DFT results

With r²SCAN, we obtain for NiFe (I4₁/amd, #141) a formation enthalpy of -0.1 eV atom⁻¹. Calculations on V substituting for Ta (next to 12 Co) in Ta3RhCo8 (P2/m) (1 in 6) with optPBE-vdW (remark: doubtful: it includes the strain energy of another functional's geometry) yield a substitutional energy of 0.5 eV. With MACE-MPA-0 (machine-learned potential), we obtain for Ca₃Y₃P₃Te₂S (Cm, #8) a transverse sound velocity v_t of the polycrystalline aggregate of 3.063 km s⁻¹ and a θ_D^el of 340.1 K. Calculations on SrYCuSTe₂ (Cmcm, #63) with HSE yield an E_onset (α = 10 μm⁻¹) of 2.940 eV, a spectral reflectance at 589 nm of 26.93 %, a refractive index at 589 nm of 3.149, an Im(ñ) at 589 nm of 0.152, a refractive index at 193 nm of 2.093 and an Im(ñ) at 193 nm of 1.895. With PET-OMat-S (machine-learned potential), we obtain for RhCo₂Al₄ (R3̄m, #166) a formation enthalpy of -0.6 eV atom⁻¹. With GGA-PBEsol, we obtain for PtI₃ (P321, #150) a formation enthalpy of -0.2 eV atom⁻¹. In experiments on Pt2I6 (phase not stated), the formation enthalpy is -168 kJ/mol. Calculations on a V_Mg× center (site 2 of 2) in Mg₂Cd₃Te₅ (Cm, #8) (periodic cell with 30 atoms) with r²SCAN yield a calculated largest eigenvalue gap in the neighborhood of the Fermi level of 1.768 eV and a calculated ε(lowest unoccupied) − ε(highest occupied) of 0.000 eV. When Cd0.6Mg0.4Te (alloy, F-43m) is measured, the band gap is 2.35 eV (film, 5 K). With r2SCAN+rVV10, we obtain for Cu₂MoSe₄ (P4̄2m, #111) a conduction-band effective mass of 0.98 m_0. Calculations on NdIrInAl₂Ga₂ (P4̄m2, #115) with mBEEF yield a density of electronic states g(E) within roughly 0.4 eV on either side of the Fermi level of 0.445 states/eV per atom, a spin polarisation in the vicinity of the Fermi level of 35.59 % and a maximum local spin moment of 2.910 μB. Calculations on UGa₃ (Pm3̄m, #221) with HSE12s yield a density of electronic states g(E) within roughly 0.4 eV on either side of the Fermi level of 0.306 states/eV per atom and a maximum local spin moment of 2.338 μB. Measurements on it find an ordered moment of 0.72 μB (Cu3Au type, for U, 4.2 K, neutron diffraction). With optB88-vdW, we obtain for Ba₃Ca (P4/mmm, #123) (remark: doubtful: it includes the strain energy of another functional's geometry) a formation enthalpy of 0.0 eV atom⁻¹. With HSE12s, we obtain for W₂MoS₄Te₂ (Cm, #8) a calculated direct band gap of 1.831 eV. With GGA-PBEsol, we obtain for the Zn₂GaNO₂(100) surface (Cmc2₁, #36) (film thickness 4.8 Å) a surface energy per unit area of 0.9 J/m^2. Calculations on the Nb₂Ru₃In(110) surface (P4/mmm, #123) (film thickness 4.5 Å) with r²SCAN yield a density of electronic states g(E) within roughly 0.2 eV on either side of the Fermi level of 0.807 states/eV per atom. Calculations on the Pd₂Bi(010) surface (Cmc2₁, #36) (film thickness 18.2 Å) with r²SCAN yield a surface energy per unit area of 0.9 J/m^2. Calculations on W₄Ni₉ (R3̄m, #166) with GGA-PBEsol yield a density of electronic states g(E) within roughly 0.4 eV on either side of the Fermi level of 1.159 states/eV per atom, an arithmetic mean of the Voigt and Reuss shear moduli of 109.2 GPa, a Hill Young's modulus E_H of 290.1 GPa, an elastic tensor component C11 of 441.5 GPa, an elastic tensor component C12 of 220.7 GPa and an elastic tensor component C13 of 174.5 GPa.